DFT results

MACE-MPA-0 (machine-learned potential) gives O9 Si4 Sn1 (No. 5) a cell volume per atom of 11.5 Å^3/atom.
r2SCAN gives Al2 B6 N5 P3 (No. 156) a cell volume per atom of 9.3 Å^3/atom.
SevenNet-l3i5 (machine-learned potential) predicts that Pd1 Pt2 Ru1 Si4 (No. 6) has a cell volume per atom of 15.0 Å^3/atom.
LDA predicts that C34H28N4 (No. 12) (under 1.5 GPa) has a cell volume per atom of 8.1 Å^3/atom. As measured, C34H28N4 (C2/m) at ambient pressure has a volume of 10.25 Å³/atom (296 K, diffraction).
PBEsol predicts that Ba1 Ca2 Cd1 Sn1 Zn2 (No. 160) has a cell volume per atom of 28.0 Å^3/atom.
r2SCAN predicts that Ni3 Si1 (No. 221) (ε_biax = -2% in the (110) plane) has a cell volume per atom of 10.1 Å^3/atom.
MACE-MPA-0 (machine-learned potential) gives Al4 Pt2 W1 (No. 166) a cell volume per atom of 15.6 Å^3/atom.
CHGNet 0.3.0 (machine-learned potential) predicts that As2 V3 (No. 83) (ε_biax = -3% in the (110) plane) has a cell volume per atom of 14.4 Å^3/atom. In the lab, unstrained As2 V3 (P4/m) shows a volume of 14.78 Å³/atom (diffraction).
PBEsol gives Pd5 Te1 V1 (No. 123) (uniaxial strain ∥ [001]: +1.5%) a cell volume per atom of 16.5 Å^3/atom.
r2SCAN+D3(BJ) gives Nb1 Se1 Ta1 (No. 99) (ordering with P4mm symmetry, 54% of pairs unlike) a cell volume per atom of 18.7 Å^3/atom.
HSE06 gives Ba1 P1 Ru2 Si1 (No. 107) a cell volume per atom of 19.8 Å^3/atom.
PET-OMat-S+D3(BJ) (machine-learned potential) gives ZrS3 (P21/m) a cell volume per atom of 20.1 Å^3/atom.
WC gives Ge5Si3 (P-4m2) a cell volume per atom of 22.2 Å^3/atom.
revTPSS gives KLaTi2O6 (P4/mmm) a cell volume per atom of 12.1 Å^3/atom.
r2SCAN gives β-quartz-type AlPO4 a cell volume per atom of 14.2 Å^3/atom. Measurements on AlPO4 (P3121) find a volume of 12.89 Å³/atom (diffraction).
PET-OMat-S (machine-learned potential) predicts that Ag1 Ru3 Y2 (No. 166) has a cell volume per atom of 18.5 Å^3/atom.
SevenNet-0 (machine-learned potential) predicts that Mn1 O4 Ti1 (No. 14) (ε_biax = -1% in the (001) plane) has a cell volume per atom of 10.1 Å^3/atom.
PBEsol gives face-centered cubic Ni (uniaxial strain ∥ [111]: +0.75%) a cell volume per atom of 10.4 Å^3/atom. Experiment gives unstrained Ni (Fm-3m) a volume of 10.94 Å³/atom (diffraction).
PET-MAD-S 1.6+D3(BJ) (machine-learned potential) gives CsK2InBr4 (I4/mmm) (at 2 GPa) a cell volume per atom of 35.3 Å^3/atom.
PBEsol gives Ag2 Sb4 Sr3 Zn2 (No. 164) a cell volume per atom of 27.2 Å^3/atom.
HSE06 gives Na2 Si1 Te4 Zn1 (No. 82) (under 2 GPa) (remark: doubtful: it relaxed to a cell whose proportions differ from the given one's by over 8%) a cell volume per atom of 30.2 Å^3/atom.
LDA gives ordered Mg0.25Cd0.5Hg0.25Te (No. 156) a cell volume per atom of 32.6 Å^3/atom.
LDA predicts that ordered Mg0.25Hg0.75S0.5Se0.5 (No. 160) (ε_biax = +1% in the (0001) plane) has a cell volume per atom of 25.8 Å^3/atom.
PBEsol predicts that Bi3 Cu2 In1 (No. 38) has a cell volume per atom of 23.5 Å^3/atom.
PBEsol predicts that NaCuIn2Se2Te2 (C2) has a cell volume per atom of 29.7 Å^3/atom.
MACE-MPA-0 (machine-learned potential) gives Co2 Ta1 (No. 227) a cell volume per atom of 12.7 Å^3/atom. In experiments on it, the volume is 12.59 Å³/atom (diffraction).
SevenNet-l3i5 (machine-learned potential) predicts that AlGaB4 (Fmm2) has a cell volume per atom of 9.6 Å^3/atom.
MACE-MPA-0 (machine-learned potential) predicts that Fe5 Te4 (No. 87) has a cell volume per atom of 20.1 Å^3/atom.
r2SCAN predicts that Ni3 Pd1 Pt4 (No. 139) has a cell volume per atom of 13.7 Å^3/atom.
SevenNet-0 (machine-learned potential) gives Mg4Cu2S5O (C2/m) a cell volume per atom of 16.7 Å^3/atom.
PBEsol gives Hf2Pt6B (Fm-3m) a cell volume per atom of 15.2 Å^3/atom.
HSE06 gives Ca1 Mg1 O4 (No. 14) a cell volume per atom of 11.1 Å^3/atom.